[r²SCAN+U] trinickel tellurate (space group Ia3̄, no. 206): cell volume per atom = 10.8 Å³/atom [measured: Ni3TeO6 (R3): volume = 10.37 Å³/atom (292 K, diffraction)]
[r²SCAN+rVV10] ordered SiSe₁.₅S₀.₅ (space group I2₁2₁2₁, no. 24): cell volume per atom = 23.7 Å³/atom
[r2SCAN] GdHf₆TaO₁₆ (space group P1, no. 1): cell volume per atom = 11.8 Å³/atom
[r²SCAN+rVV10] SnGeTe2 (space group R3m): cell volume per atom = 29.6 Å³/atom
[r2SCAN] Pd₄Zn₃Si (space group Im3̄m, no. 229): cell volume per atom = 13.8 Å³/atom
[r²SCAN+rVV10] Sr₂MgF₆ (space group I4/mmm, no. 139): cell volume per atom = 13.0 Å³/atom
[r²SCAN+rVV10] PbI2 (space group I41/amd): cell volume per atom = 43.4 Å³/atom [measured: PbI2 (R-3m): volume = 41.84 Å³/atom (diffraction)]
[r²SCAN+rVV10] Ti4Sb2Se3S8 (space group P-1): cell volume per atom = 23.9 Å³/atom